1. tetragonal lead titanate, +2.4% (001) biaxial strain, out-of-plane dimension fixed: PBEsol+U theoretical smallest direct gap 2.421 eV
2. Sn<sub>3</sub>Ge<sub>3</sub>N<sub>8</sub> (Pm): HSE06@PBE theoretical smallest direct gap 1.737 eV
3. In<sub>2</sub>PBr (P-6m2), at the lattice parameters of In<sub>2</sub>PCl: rev-vdW-DF2 theoretical smallest direct gap 0.229 eV
4. antifluorite sodium selenide: PBE theoretical smallest direct gap 2.254 eV
5. ZnGeO2 (P4mm): LDA theoretical smallest direct gap 2.003 eV
6. Ga<sub>2</sub>AlSb<sub>3</sub> (Imm2), uniaxial strain ∥ [100]: -1%: HSE06@PBE (remark: doubtful: the k-mesh, or the interpolation on it, may be too coarse) theoretical smallest direct gap 1.201 eV
7. Ga<sub>2</sub>PAs (Cm), uniaxial strain ∥ [001]: -1.6%: PBEsol+D3(BJ)+SOC theoretical smallest direct gap 0.845 eV; vs experiment: GaP0.5As0.5 (alloy, F-43m): smallest direct gap = 2.04 eV (polycrystal, 1e+17 carriers per cm³, 300 K, electroreflectance)
8. ilmenite sodium antimonate (R-3), +2.4% (0001) biaxial strain: HSE06@PBE theoretical smallest direct gap 3.995 eV; vs experiment: unstrained NaSbO3 (ilmenite, R-3): band gap = 3.6 eV
9. Cs<sub>4</sub>LiAgV<sub>2</sub>O<sub>8</sub> (Cm), uniaxial strain ∥ [100]: +3%: HSE06 theoretical smallest direct gap 4.690 eV
10. WMoO<sub>6</sub> (Cmm2), uniaxial strain ∥ [100]: +2%: PBE theoretical smallest direct gap 1.417 eV
11. ZrSSe (P3m1): PBE theoretical smallest direct gap 1.210 eV
12. GaB<sub>3</sub>As<sub>4</sub> (R3m): PBE theoretical smallest direct gap 0.535 eV
13. LiI (lithium iodide) (Fm-3m): GW (G₀W₀@LDA) theoretical smallest direct gap 5.942 eV; vs experiment: band gap = 5.9 eV
14. Ga<sub>2</sub>Al<sub>3</sub>BN<sub>6</sub> (P3m1): PBE theoretical smallest direct gap 2.820 eV
15. YSc<sub>2</sub>In<sub>2</sub>N<sub>5</sub> (Imm2), +1% (001) biaxial strain: HSE06 theoretical smallest direct gap 2.121 eV
16. PbSnO3 (Amm2), +0.75% biaxial strain in the (010) plane: HSE06 theoretical smallest direct gap 3.325 eV; vs experiment: unstrained PbSnO3 (Fd-3m): band gap = 2.8 eV (powder, UV-vis diffuse reflectance)